DFT results

- Rb2Cu2STe in No. 38: PBEsol formation energy from the elements -0.61 eV/atom
- BaBF5 in No. 31: PBEsol optical transition energy (median) 15.81 eV
- Mn7Pb in No. 225: PET-OMat-S (machine-learned potential) formation energy from the elements 0.36 eV/atom
- TiAu6Sn in No. 12, under biaxial strain of +2.25% in the (001) plane: MACE-MPA-0 (machine-learned potential) (remark: doubtful: it relaxed to a cell whose proportions differ from the given one's by over 8%) ΔE vs. the undeformed cell 2.648 meV per atom, mean biaxial stress (tension positive) 1.000 GPa
- columbite-type CdNb2O6: HSE06 theoretical minimum vertical band gap 5.219 eV
- Tl2YBiS4 in No. 10: PET-OMAD-S (machine-learned potential) volume 25.6 Å³ per atom
- tetragonal YC2 in I4/mmm, +2% uniaxial strain along [110]: PBEsol volume 13.6 Å³ per atom [experiment: unstrained YC2 (I4/mmm): volume = 13.95 Å³/atom (diffraction)]
- Sr3Ga3Si2SbO14 in No. 150, keeping the Ba3Ga3Si2SbO14 lattice: GW (G₀W₀@r²SCAN) theoretical energy gap 5.67 eV
- MgY2Ni4Si3 in No. 115, (110)-plane biaxial strain: +1.5%, cell clamped out of plane: r2SCAN mean density of states in a window of roughly ±0.2 eV centred on EF 0.633 states/eV per atom, ΔE vs. the undeformed cell 5.873 meV per atom, mean biaxial stress (tension positive) 4.052 GPa
- C2H12B2N2 in No. 14: B3PW91 theoretical minimum vertical band gap 8.217 eV
- Lu8O8H7F in R3m, at 20 GPa: r²SCAN+SOC effective mass of electrons 0.85 mₑ
- Sr3Ta2O8 in No. 166, [1-100] axis strained uniaxially by +1%: r2SCAN effective mass of electrons 0.44 mₑ
- MnZr3O in No. 63: HSE06 formation energy from the elements -0.85 eV/atom
- InGeBi in No. 62: PBEsol formation energy from the elements 0.14 eV/atom
- SnC2N2Se2 in P-1: mBJ effective mass of electrons 1.46 mₑ
- Fe2Sb3 in R-3c, -0.75% biaxial strain in the (0001) plane: rVV10 mean density of states in a window of roughly ±0.2 eV centred on EF 0.788 states/eV per atom, spin polarization around the Fermi energy -14.65 %, largest on-site spin moment 0.740 μ_B